Within DFT (LDA), 2H-GaAs is found to have a lattice parameter a of 3.946 Å and a lattice constant c of 6.510 Å. In experiments on GaAs (P63mc), a = 3.989, c = 6.564 Å (powder). PtIrMn6 (P-6m2, No. 187) (+1% biaxial strain in the (0001) plane) was studied in DFT-PBE, where its lattice parameter a equals 5.250 Å and its lattice constant c equals 4.017 Å. Sb substituting for Si (site 1 of 2) in GeSi3O8 (Cmmm) (1 in 6) was studied in DFT-PBE, where its lattice parameter a equals 6.278 Å, its b equals 6.206 Å, its lattice constant c equals 5.667 Å, its mean dopant-site bond length (CN = 6) equals 2.056 Å and its ΔV/V (per-atom volumes) equals 8.899 %. GeSi2O6 (C2, No. 5) was studied in DFT-PBE, where its lattice parameter a equals 8.804 Å, its b equals 5.001 Å and its lattice constant c equals 5.574 Å.